DFT results

compound & space group & system & theory & result & experiment \\
\hline
SnPN$_{3}$ (100) & P2$_{1}$ & - & DFT (r2SCAN) & E$_{surf}$ 1.13 J/m2 & - \\
Na$_{3}$Zn$_{2}$SbO$_{6}$ & C2/m & temperature: 300 & DFT (r2SCAN) & phonon thermal conductivity along the c axis at 300 K from r2SCAN Boltzmann transport calculations 4.24 W/(m·K) & - \\
La3Au3Bi4 & I-43d & - & DFT (r2SCAN) & formation energy per atom -0.94 eV per atom & - \\
CdSb$_{2}$O$_{6}$ & P$\bar{3}$1m & - & G0W0 from r2SCAN & onset of fast impact ionization (II) by conduction electrons in one-shot GW 12.13 eV; calculated E$_{g}$ (G0W0, as used in the ionization rates) 4.05 eV; fast impact ionisation onset E$_{onset}$ for holes (G₀W₀) 6.7 eV; G0W0 electron lifetime at 15 eV above the CBM 4.38 fs & band gap = 3.48 eV (powder, diffuse reflectance) \\
CaPd$_{2}$Ge$_{2}$ & I4/mmm & gap: HSE06 & r2SCAN, with independent particles & layer thickness d (OD = 3, λ = 193 nm) 66 nm; refractive index n of the film at 193 nm 1.44; film extinction coefficient at 193 nm 1.65 & - \\
Cd$_{2}$GeSe$_{4}$ & I$\bar{4}$ & - & r2SCAN+rVV10 & a-axis lattice thermal conductivity at 300 K (r2SCAN, phonon BTE) 4.12 W/(m·K); phonon thermal conductivity along b at 300 K from r²SCAN Boltzmann transport calculations 4.12 W/(m·K); phonon thermal conductivity along the c axis at 300 K from r2SCAN Boltzmann transport calculations 2.57 W/(m·K); Λ$_{50}$ at 300 K (phonon BTE, r2SCAN) 69.2 nm; average LTC at 300 K excluding isotope scattering, from r2SCAN Boltzmann transport calculations 3.69 W/(m·K); Γ$_{4ph}$/Γ$_{total}$ of heat-carrying phonons at 300 K (r2SCAN, BTE) 11.2 % & - \\
Ti2GaSi3 & Amm2 & - & a learned potential, harmonic, on a structure that the potential relaxed and DFT didn't & frequency of the softest zone-centre optic mode with a machine-learning interatomic potential (negative when imaginary) 133 1/cm; MLIP highest zone-center phonon frequency without the non-analytical correction 432 1/cm; lowest phonon frequency at cell-doubling wavevectors from a machine-learning potential (negative if imaginary) 89 1/cm; most negative phonon frequency (MLIP, 0 if no imaginary modes) 0 1/cm; maximum phonon frequency (machine-learning potential) 433 1/cm; ⟨ω$_{ph}$⟩ (ML potential) 258 1/cm & - \\
α-alumina & - & - & DFT (r2SCAN) & density 3.99 g/cc; E$_{hull}$ (compound itself excluded from the hull) -313 meV per atom; cohesive energy (E$_{coh}$) 6.45 eV per atom & density = 3.98 g/cm³ (corundum), cohesive energy = 6.326 eV per atom (α, 0 K, from formation enthalpies) \\